Calculated properties

hexagonal TmAgGe (P-62m), -1.5% equibiaxial strain in (0001) by MACE-MPA-0 (machine-learned potential) → cell volume per atom 20.0 Å^3/atom
hexagonal iron germanide, ferromagnetically ordered by DFT (PBE) → lattice constant a 4.969 Å, cell length c 4.058 Å, mass per unit volume 7.376 g/cc, average nearest-neighbor distance 2.485 Å [experiment: FeGe (B35 (CoSn-type) kagome, P6/mmm): a = 4.993, c = 4.053 Å (single crystal, 270 K, synchrotron single-crystal XRD)]
tetragonal TiGeO4 (P-421m) by DFT (PBE) → mass per unit volume 4.988 g/cc, average nearest-neighbor distance 1.923 Å, lattice constant a 4.551 Å, cell length c 5.931 Å, mean distance between the titanium site and the 6 closest atoms 1.972 Å
trigonal In2GaSb3 (P3m1), +3% equibiaxial strain in (10-10) by SevenNet-l3i5 (machine-learned potential) → cell volume per atom 35.6 Å^3/atom